DFT results

* defect chalcopyrite mercury gallium selenide in #82, [001] axis strained by +1.5%, remaining dimensions unchanged: HSE06@PBE calculated band gap 1.77 eV [measured: unstrained HgGa2Se4 (I-4): band gap = 1.95 eV (300 K, unpolarized, optical absorption)]
* tetragonal HO₂Ta in #123: HSE06@PBE calculated band gap 2.79 eV
* Cs2SnPbBr3Cl3 in Pmmm: HSE06@PBE calculated band gap 1.35 eV
* hexagonal delafossite copper scandium oxide, under biaxial strain of -2% in the (0001) plane: GLLB-SC calculated band gap 4.33 eV [measured: unstrained CuScO2 (phase not stated): optical gap = 3.3 eV]
* orthorhombic Ga₂In₆STe₇ in #38, P = 2 GPa: HSE06 (remark: doubtful: the step to a band edge, which was taken from another method's bands, may not hold here) calculated band gap 0.00 eV
* cubic potassium niobate in #221, (001) in-plane biaxial strain of +2%, no out-of-plane cell relaxation: HSE06@PBE calculated band gap 3.30 eV
* orthorhombic AlInN₃Y in #38: HSE06 calculated band gap 1.07 eV
* tetragonal GaNaTe₂ in #140, P = 1 GPa: PBE0 calculated band gap 1.43 eV
* tetragonal OSb₂Se₂ in #129: LDA calculated band gap 0.00 eV
* rhombohedral CdF₆Pt in #166: HSE06@PBE calculated band gap 4.48 eV
* 2H-chromium diselenide: PBE0 calculated band gap 1.82 eV [measured: CrSe2 (1H (trigonal prismatic) monolayer, P63/mmc): band gap = 0.75 eV (monolayer, film, nanostructure, scanning tunneling spectroscopy)]
* stishovite (SiO2) in P42/mnm: WC calculated band gap 5.00 eV [measured: optical gap = 8.75 eV (single crystal, 290 K, optical absorption threshold)]
* orthorhombic BaO₆PbSn₂ in #25: LDA calculated band gap 1.26 eV
* LiAg3Pd2H4 in Amm2, -1% uniaxial strain along [100]: rev-vdW-DF2 calculated band gap 0.00 eV
* orthorhombic Al₃BN₄ in #36: r2SCAN0 calculated band gap 6.11 eV
* Sn2Ge3Te5 in Cm, +1.6% biaxial strain in the (001) plane: PBE+rVV10L calculated band gap 0.19 eV